Within DFT (LDA), Ag2BiSbS2Cl4 [No. 38] is found to have a CBM effective mass of 0.34 m0.
TlLaIn2Cl6 [No. 146] was studied in DFT-HSE06, where its calculated lowest direct band-gap energy E_dir equals 4.638 eV and its direction-averaged hole mass m_h (harmonic mean) equals 2.296 m0.
Within MACE-MPA-0 (machine-learned potential), CsHfCl3 [No. 194] is found to have a bulk modulus of 24 GPa.
silicon carbide (SiC) [No. 156] was studied in DFT-HSE06, where its calculated VBM–CBM gap equals 2.67 eV. Measurements on SiC (4H, P63mc) find a band gap of 3.27 eV (298 K).
Within GLLB-SC, α-quartz silica [No. 154] (remark: doubtful: the differences between the cells may be largely numerical noise or rounding) is found to have a CBM effective mass of 0.55 m0. As measured, SiO2 (amorphous) has an electron mass of 0.5 m_e (film, tunnelling effective mass, thermally grown thin oxide, Fowler-Nordheim tunnelling).
Within r2SCAN+SOC, Au2InPd7Sn2 [Cm] is found to have a calculated VBM–CBM gap of 0.00 eV.
Cs2CuAuCl6 [No. 139] was studied in GAM, where its calculated VBM–CBM gap equals 0.59 eV.
cubic tungsten trioxide was studied in DFT-r2SCAN, where its crystallographic density D_x equals 6.973 g/cm^3, its average nearest-neighbor distance ⟨d_NN⟩ equals 1.904 angstrom, its lattice parameter a equals 3.808 angstrom and its shortest interatomic distance involving W equals 1.904 angstrom. When WO3 (Pm-3m) is measured, a = 3.772 Å (powder). When WO3 (P21/c) is measured, the density is 7.16 g/cm³.
Within DFT-r2SCAN, Ta4VPd [No. 38] (+3% uniaxial deformation along [100], cell otherwise fixed) (remark: doubtful) is found to have an energy relative to the unstrained structure of 12.57 meV per atom.
Mg2CdZnO4 [No. 6] (under uniaxial strain of +0.8% in the [100] direction) was studied in HSE06@PBE, where its calculated VBM–CBM gap equals 2.95 eV.
Li7VO6 [No. 146] was studied in DFT-r2SCAN, where its E_f equals -2.25 eV per atom.
Ca4S3 [No. 166] was studied in DFT-HSE06, where its volume per atom equals 26.1 Å³ per atom.